First-principles data

## enargite-type copper(I) tetrathiophosphate, under biaxial strain of -0.5% in the (010) plane
HSE06 results
calculated smallest direct gap: 2.422 eV

## BaP3 (C2/m), under biaxial strain of +1% in the (100) plane
TASK results
calculated smallest direct gap: 1.351 eV

## K2PtCl6-type rubidium hexachlorotitanate(IV)
HSE06 results
calculated smallest direct gap: 3.541 eV

## barium zinc oxide (BaZnO2) (P3_121), -3% [1-100] uniaxial strain, lateral dimensions fixed
HSE06 results
calculated smallest direct gap: 4.045 eV
energy relative to the unstrained cell: 6.932 meV/atom
uniaxial stress, positive in tension: -4.493 GPa

## PbSi4C5 (I-4)
mBJ results
calculated smallest direct gap: 3.195 eV

## LaTlO3 (P63/mmc), on the lattice of LaInO3
HSE06 results
calculated smallest direct gap: 3.069 eV

## KCdYF6 (P312)
HSE06 results
calculated smallest direct gap: 7.263 eV
shear modulus (Hill average): 11.72 GPa
Young's modulus (Hill average): 30.51 GPa
elastic constant C11: 63.81 GPa
elastic constant C12: 36.25 GPa
elastic constant C13: 15.97 GPa

## quartz (silicon(IV) oxide) (P3_221)
HSE06 results
calculated smallest direct gap: 8.026 eV
lab value: SiO2 (P42/mnm): optical gap = 8.75 eV (single crystal, 290 K, optical absorption threshold)

## zinc telluride (ZnTe) (P6_422), -2.4% [1-100] uniaxial strain, lateral dimensions fixed
HSE06 results
calculated smallest direct gap: 1.553 eV
lab value: unstrained ZnTe (F-43m): band gap = 2.26 eV (298 K)

## aluminum orthoniobate (AlNbO4) (I-4m2)
HSE06 results
calculated smallest direct gap: 3.237 eV

## YMoN3 (Ama2), +1.5% (010) biaxial strain, out-of-plane dimension fixed
WC results
calculated smallest direct gap: 1.163 eV

## Na4CsI5 (Immm)
HSE06 results
calculated smallest direct gap: 4.364 eV

## monoclinic Ba2BiTaO6
HSE06 results
calculated smallest direct gap: 3.600 eV
lab value: Ba2BiTaO6 (R-3): band gap = 3.2 eV (film, 40 nm, optical absorption)

## cadmium germanium diphosphide chalcopyrite
r2SCAN-L results
calculated smallest direct gap: 0.990 eV
lab value: band gap = 1.8 eV (0 K)

## Nb2O2IBr3 (P1), +3% [010] uniaxial strain, lateral dimensions fixed
HISS results
calculated smallest direct gap: 2.294 eV

## AuGaTe2 (I-42d)
HSE06 results
calculated smallest direct gap: 0.267 eV